MnSc2O4 in Fd-3m, #227; r²SCAN+U and HSE06; optical permittivity ε_opt: 3.83; phonon contribution to the static permittivity: 10.9; index of refraction: 1.96; Δn: 0.000; reflectance in the transparent region below the gap: 0.105; electronic polarizability: 10.0 Å³ per formula unit
BaZr(AsO4)2 in C2/m; hybrid DFT (HSE06); optical permittivity ε_opt: 2.96; index of refraction: 1.72; Δn: 0.010; reflectance in the transparent region below the gap: 0.070; electronic polarizability: 18.2 Å³ per formula unit
La3CrN5 in I4/mcm, #140; DFT (r2SCAN) (remark: has imaginary modes); optical permittivity ε_opt: 9.45; index of refraction: 3.07; Δn: 0.118; reflectance in the transparent region below the gap: 0.259; electronic polarizability: 23.4 Å³ per formula unit; highest polar longitudinal optical phonon frequency: 872 cm^-1
TiSi2-type RuAl2; hybrid DFT (HSE06); optical permittivity ε_opt: 17.9; index of refraction: 4.23; Δn: 0.551; reflectance in the transparent region below the gap: 0.382; electronic polarizability: 8.36 Å³ per formula unit
Al4As2O9 in Pbam; DFT (r2SCAN); optical permittivity ε_opt: 3.36; phonon contribution to the static permittivity: 5.26; index of refraction: 1.83; Δn: 0.041; reflectance in the transparent region below the gap: 0.087; electronic polarizability: 17.8 Å³ per formula unit
BaYCuSe3 in Cmcm, #63; r²SCAN and r²SCAN+rVV10; optical permittivity ε_opt: 6.76; phonon contribution to the static permittivity: 7.45; index of refraction: 2.60; Δn: 0.162; reflectance in the transparent region below the gap: 0.198; electronic polarizability: 24.0 Å³ per formula unit
K6Si2O7 in P2_1/c, #14; DFT (r2SCAN); optical permittivity ε_opt: 2.44; phonon contribution to the static permittivity: 4.54; index of refraction: 1.56; Δn: 0.005; reflectance in the transparent region below the gap: 0.048; electronic polarizability: 19.7 Å³ per formula unit
dysprosium oxytelluride in I4/mmm, #139; hybrid DFT (HSE06); optical permittivity ε_opt: 6.18; index of refraction: 2.49; Δn: 0.308; reflectance in the transparent region below the gap: 0.182; electronic polarizability: 14.4 Å³ per formula unit
rubidium pentahydrogen diphosphate in C2/c, #15; hybrid DFT (HSE06); optical permittivity ε_opt: 2.18; index of refraction: 1.48; Δn: 0.057; reflectance in the transparent region below the gap: 0.037; electronic polarizability: 12.6 Å³ per formula unit
Ca3Si9B36C in R3m, #160; DFT (r2SCAN); optical permittivity ε_opt: 8.78; phonon contribution to the static permittivity: 1.95; index of refraction: 2.96; Δn: 0.070; reflectance in the transparent region below the gap: 0.245; electronic polarizability: 84.8 Å³ per formula unit
Ca2ZnSi2O7 in P-421m; DFT (r2SCAN); optical permittivity ε_opt: 2.88; phonon contribution to the static permittivity: 7.93; index of refraction: 1.70; Δn: 0.010; reflectance in the transparent region below the gap: 0.067; electronic polarizability: 14.0 Å³ per formula unit [measured: refractive index = 1.657 (at 589 nm, along c)]
CuAuF5 in P-1; hybrid DFT (HSE06); optical permittivity ε_opt: 2.79; index of refraction: 1.67; Δn: 0.255; reflectance in the transparent region below the gap: 0.063; electronic polarizability: 8.55 Å³ per formula unit